DFT results

crystal, symmetry, case, lab value, method, remark, result
K2SbO3F, I4mm, -, -, SevenNet-0 (machine-learned potential), -, bulk modulus B 66 GPa
Ag₂CuAsSe₄, No. 82, -, -, DFT-LDA, -, E_f -0.05 eV atom⁻¹
chalcopyrite CdGeP2, I-42d, "-3% biaxial strain in the (110) plane, other dimensions held", "unstrained CdGeP2 (chalcopyrite, I-42d): band gap = 1.72 eV", HSE06 hybrid DFT, -, computed minimum direct band gap 1.752 eV; E_strained − E_unstrained 23.85 meV atom⁻¹; mean in-plane stress (negative in compression) -6.020 GPa
Hf₂TiSe₃Te₃, No. 156, under an applied pressure of 2 GPa, -, rev-vdW-DF2, -, N(E) within ~0.2 eV of EF 0.299 states/eV per atom
Rh₂In₂Sn, No. 164, -, -, HSE06 hybrid DFT, -, computed bandgap energy 0.00 eV
K₂ThCu₂S₄, No. 12, under an applied pressure of 1.5 GPa, -, HSE06 hybrid DFT, -, maximum first-shell bond length around sulfur 2.414 Å; relative volume change -3.488 %
Y₁₀PN, No. 10, "biaxial ε∥ = +2%, (001) plane", -, r2SCAN meta-GGA, -, lowest q = 0 optical phonon frequency ν_opt (minus sign if imaginary) 32.88 1/cm
ZrAuGa, No. 186, -, -, r2SCAN-L, -, atomic volume 18.7 Å³ per atom
Ba₂ZnO₂ClBr, No. 107, -, -, r2SCAN+D3(BJ)-ATM, -, directionally averaged hole effective mass (harmonic mean) 0.761 m₀
Ni₂AgZn, No. 225, under an applied pressure of 16 GPa, -, GGA-PBEsol, -, atomic volume 11.6 Å³ per atom
LaRh2PtB, P4/mmm, -, -, rev-vdW-DF2, -, bulk modulus B 177 GPa
Li₄Al₃, No. 71, -, -, r2SCAN meta-GGA, without LO-TO splitting, top zone-centre optical mode 392 1/cm
PtSi, Pm-3m, on the lattice of RuSi, -, GW (G0W0 from PBE), -, N(E) within ~0.2 eV of EF 0.259 states/eV per atom; Fermi-surface average of vF 11.40 10⁵ m/s
Co₅NiPt₃, No. 157, -, -, r2SCAN meta-GGA, -, theoretical density 13.77 g/cm³; average nearest-neighbor distance 2.482 Å; cell length a 4.570 Å; c-axis length 6.257 Å; average distance from Ni to its 12 nearest neighbors 2.591 Å; average distance from Co to its 12 nearest neighbors 2.590 Å
LuZrN₂, No. 166, -, -, MACE-MPA-0 (machine-learned potential), -, lowest q = 0 optical phonon frequency ν_opt (minus sign if imaginary) 122.7 1/cm
InGaO₃, No. 161, "biaxial ε∥ = +1.5%, (0001) plane", unstrained InGaO3 (P63/mmc): volume = 11.42 Å³/atom (diffraction), GGA-PBEsol, -, atomic volume 11.2 Å³ per atom
W₂TiMoTe₈, No. 187, "uniaxial ε_[11-20] = +1.5%, ε⊥ = 0", -, r2SCAN+rVV10, -, computed bandgap energy 0.00 eV
CrB-type ScSi, Cmcm, -, -, CHGNet 0.3.0 (machine-learned potential), -, atomic volume 18.3 Å³ per atom
RbCd₃ZnPAs₂, No. 25, lattice fixed to that of RbMg₃ZnPAs₂, -, PBEsol+D3(BJ)+U, -, computed bandgap energy 0.22 eV
VMo7, P4/mmm, -, -, HSE06 hybrid DFT, without LO-TO splitting, top zone-centre optical mode 295 1/cm
Cs₂AuCdI, No. 129, -, -, r2SCAN meta-GGA, -, atomic volume 46.7 Å³ per atom
LaYInZn, No. 216, -, -, DFT-LDA, -, atomic volume 25.0 Å³ per atom
hexagonal-diamond Ge, P63/mmc, -1% uniaxial strain along [1-100], "unstrained Ge (Fd-3m): volume = 22.64 Å³/atom (298 K, diffraction)", GGA-PBEsol, -, atomic volume 22.8 Å³ per atom
Ca₂Au₂PSb, No. 156, under an applied pressure of 2 GPa, -, HSE06 hybrid DFT, -, atomic volume 22.5 Å³ per atom
Cd₃Y₆Al₂In, No. 71, -, -, GGA-PBEsol, -, E_f -0.44 eV atom⁻¹
Zn2Ge2PAs3, C2, -, -, MS1, -, computed bandgap energy 0.81 eV
GaAl₃N₄, No. 160, -, -, r2SCAN meta-GGA, -, "theoretical density 4.023 g/cm³; average nearest-neighbor distance 1.895 Å; cell length a 3.113 Å; c-axis length 30.50 Å; ⟨dNN⟩ (N site, 4-fold coordination) 1.907 Å"
Sc₄CS₂, No. 65, lattice fixed to that of Y₄CS₂, -, r2SCAN meta-GGA, -, average nearest-neighbor distance 2.451 Å; first-shell ⟨d⟩ at the Sc site 2.619 Å
CdIn2S4, I-42m, -, "CdIn2S4 (spinel, Fd-3m): highest zone-centre phonon = 366 cm⁻¹ (300 K, A1g, Raman)", GGA-PBEsol, without LO-TO splitting, top zone-centre optical mode 322 1/cm
Ta₂Au, No. 69, lattice fixed to that of Ta₂Pd, -, GGA-PBEsol, -, computed bandgap energy 0.00 eV
Zn5S2SeTe2, I-4m2, -, -, GGA-PBEsol, doubtful, average ε∞ 7.747; direction-averaged lattice contribution to the thermal conductivity at 300 K 8.782 W/m-K; lattice contribution to the thermal conductivity normal to the c axis at 300 K 10.26 W/m-K; Tr(κL)/3 at 300 K with zero isotopic mass variance 9.069 W/m-K; direction-averaged n(0) 2.783
Au₂Al, No. 12, -, -, r2SCAN meta-GGA, without LO-TO splitting, top zone-centre optical mode 299 1/cm